{"compound": "AuAlAsI", "space_group": "R3m", "system": "+0.8% equibiaxial strain in (0001)", "method": "HSE06@PBE", "calculated minimum direct band gap [eV]": 1.651}
{"compound": "ReSTe", "space_group": "P-6m2", "method": "LDA", "net spin moment [μB per atom]": 0.0}
{"compound": "Al4As3P", "space_group": "P-43m", "method": "PET-OMat-S+D3(BJ) (machine-learned potential)", "empirical Vickers hardness estimate [GPa]": 6.180, "aggregate compressional wave velocity VP [km/s]": 6.185, "transverse acoustic velocity vT in polycrystalline form [km/s]": 3.462, "elastic Debye temperature θD [K]": 408.8}
{"compound": "SnSi5C6", "space_group": "P3m1", "system": "at a pressure of 3 GPa", "method": "PBE", "CBM effective mass [m₀]": 0.41}
{"compound": "MnNBr", "space_group": "P-6m2", "system": "at 4 GPa", "method": "r2SCANh", "remark": "not the ground state", "highest spin magnetic moment among all atomic sites [μB]": 4.462}
{"compound": "MoSiC2", "space_group": "P3m1", "system": "uniaxial strain ε = +1.5% along [0001]", "method": "PET-OMat-S (machine-learned potential)", "energy difference ΔE with respect to the unstrained lattice [meV/atom]": 2.537, "longitudinal stress in uniaxial tension (+) or compression (−) [GPa]": 4.206}
{"compound": "Sn2GePb", "space_group": "P3m1", "system": "uniaxial strain ε = -2% along [0001]", "method": "SCAN", "remark": "doubtful", "energy difference ΔE with respect to the unstrained lattice [meV/atom]": 3.330}
{"compound": "Li6BiAs", "space_group": "P4/mmm", "method": "PBE", "calculated minimum direct band gap [eV]": 0.637}
{"compound": "NaScHf2O6", "space_group": "I-42m", "system": "at 16 GPa", "method": "PBE", "hole eff. mass (directional harmonic avg.) [m₀]": 1.199}
{"compound": "Fe2CoNi2", "space_group": "I4mm", "method": "r2SCAN", "remark": "doubtful: it includes the strain energy of another functional's geometry", "ΔHf [eV atom⁻¹]": 0.0}
{"compound": "La2TiRuO6", "space_group": "P4/mmm", "system": "at a pressure of 4 GPa", "method": "r2SCAN", "electronic density of states near the Fermi level (within about 0.2 eV) [states/eV per atom]": 0.256}
{"compound": "WTiSe2Te2", "space_group": "P3m1", "method": "optB88-vdW", "electronic density of states near the Fermi level (within about 0.2 eV) [states/eV per atom]": 0.287}
{"compound": "In4Ga2As3Sb3", "space_group": "C2", "system": "uniaxial strain ε = +2.4% along [001]", "method": "r2SCAN", "energy difference ΔE with respect to the unstrained lattice [meV/atom]": 2.747, "longitudinal stress in uniaxial tension (+) or compression (−) [GPa]": 1.287}
{"compound": "Ba2RuSnO6", "space_group": "P4/mmm", "system": "+1% equibiaxial strain in (001)", "method": "PBEsol", "volume [A^3/atom]": 13}
{"compound": "Fe3RhCo2", "space_group": "Pmma", "system": "uniaxial ε_[001] = +1.6%, ε⊥ = 0", "method": "MACE-MPA-0 (machine-learned potential)", "energy difference ΔE with respect to the unstrained lattice [meV/atom]": 2.703, "longitudinal stress in uniaxial tension (+) or compression (−) [GPa]": 4.288}
{"compound": "Ca2ZnGe3H2", "space_group": "Pm", "system": "+1.6% biaxial strain in the (100) plane, other dimensions held", "method": "PBE", "electronic density of states near the Fermi level (within about 0.2 eV) [states/eV per atom]": 0.038, "energy difference ΔE with respect to the unstrained lattice [meV/atom]": 3.810, "⟨σ∥⟩ (tension positive) [GPa]": 2.354}
{"compound": "ordered GaSb0.8As0.2", "space_group": "R3m", "method": "PET-OMat-S (machine-learned potential)", "minimum optical phonon frequency ω_min at the Γ point (imaginary modes negative) [cm⁻¹]": 33.20}
{"compound": "TaSiC2", "space_group": "P6_3mc", "system": "at a pressure of 6 GPa", "method": "PBE", "lattice constant a [Å]": 3.180, "unit-cell edge length c [Å]": 11.02, "ρ [g/cm^3]": 8.016, "average nearest-neighbor distance [Å]": 1.949, "minimum distance from C to its nearest neighbors [Å]": 1.916, "longest C–neighbour distance in the first coordination sphere [Å]": 2.153}
{"compound": "CaCd2P2", "space_group": "P-3m1", "system": "at a pressure of 6 GPa", "method": "HSE06", "calculated band gap Eg [eV]": 1.9, "measured": "CaCd2P2 (P-3m1) at ambient pressure: band gap = 1.58 eV (powder, photoluminescence)"}
{"compound": "NiSe", "system": "2D slab", "method": "PBE", "average nearest-neighbor distance [Å]": 2.340, "distance between the outermost atomic planes [Å]": 2.591, "lattice constant a [Å]": 3.897, "mean Ni-site bond distance (CN = 8) [Å]": 2.547}
{"compound": "wurtzite CdSe", "system": "+0.75% equibiaxial strain in (0001)", "method": "vdW-DF-C09", "remark": "without LO-TO splitting", "highest-frequency Γ mode without LO–TO splitting [cm⁻¹]": 194}
{"compound": "CoNiGeSi", "space_group": "P2_1", "method": "LDA", "electronic density of states near the Fermi level (within about 0.2 eV) [states/eV per atom]": 0.480}
{"compound": "WMoSe2Te2", "space_group": "P3m1", "method": "MACE-MPA-0+D3(BJ) (machine-learned potential)", "minimum optical phonon frequency ω_min at the Γ point (imaginary modes negative) [cm⁻¹]": 18.85}
{"compound": "Ag3Cu3Sn2", "space_group": "Pmm2", "method": "PBE", "electronic density of states near the Fermi level (within about 0.2 eV) [states/eV per atom]": 0.272}
{"compound": "Li2MgGeO4", "space_group": "C2/m", "method": "r2SCAN", "calculated minimum direct band gap [eV]": 4.261, "measured": "Li2MgGeO4 (orthorhombic Pmn2_1, Pmn21): band gap = 5.47 eV (powder, 300 K, diffuse reflectance spectroscopy)"}
{"compound": "Cd3HgZn2S6", "space_group": "Cm", "method": "PBE", "hole eff. mass (directional harmonic avg.) [m₀]": 0.323}
{"compound": "ordered In0.75Ga0.25Se", "space_group": "P3m1", "method": "PBE+D3(BJ)", "lattice constant a [Å]": 3.962, "unit-cell edge length c [Å]": 16.60, "ρ [g/cm^3]": 5.372, "average nearest-neighbor distance [Å]": 2.616, "minimum distance from Ga to its nearest neighbors [Å]": 2.539, "longest Ga–neighbour distance in the first coordination sphere [Å]": 2.627}
{"compound": "TaZn2", "space_group": "Cmmm", "system": "uniaxial strain ε = +1.6% along [001]", "method": "PET-OMat-S (machine-learned potential)", "volume [A^3/atom]": 16}
{"compound": "SrHfSe3", "space_group": "Pm-3m", "method": "LAK", "hole eff. mass (directional harmonic avg.) [m₀]": 0.526, "Hill shear modulus [GPa]": 31.84, "isotropic Young's modulus in the Voigt–Reuss–Hill (VRH) scheme [GPa]": 82.47, "C11 [GPa]": 124.9, "C12 [GPa]": 38.16}
{"compound": "Ti2NbVN4", "space_group": "Pmmm", "method": "AM05", "electronic density of states near the Fermi level (within about 0.2 eV) [states/eV per atom]": 0.561}
{"compound": "TaW4Mo3", "space_group": "Cmmm", "method": "EAM (force field)", "remark": "without LO-TO splitting", "highest-frequency Γ mode without LO–TO splitting [cm⁻¹]": 256}
{"compound": "Ga3PO7", "space_group": "R3m", "method": "HSE06@PBE", "calculated band gap Eg [eV]": 4.8}